trigonal BeTe (No. 164) by DFT (LDA) → V/N 22.3 Å³/atom
ScCu5 (F-43m) by DFT (r2SCAN) → V/N 13.2 Å³/atom
tetragonal WO3 (No. 130), -1.5% axial strain in the [110] direction by hybrid DFT (HSE06) → V/N 13.5 Å³/atom; vs experimental value: unstrained WO3 (P4/ncc): volume = 13.74 Å³/atom (diffraction)
trigonal PdAgNiSn2 (No. 156) by optB86b-vdW → V/N 18.5 Å³/atom
orthorhombic Sr2HfS4 (No. 55) by SevenNet-l3i5+D3(BJ) (machine-learned potential) → V/N 24.4 Å³/atom
trigonal InGa4AlSb6 (No. 156) by hybrid DFT (HSE06) → V/N 30.0 Å³/atom
LaAgSi (I41md) by hybrid DFT (HSE06) → V/N 23.9 Å³/atom
tetragonal Y2ZrN3 (No. 139) by DFT-PBEsol → V/N 13.3 Å³/atom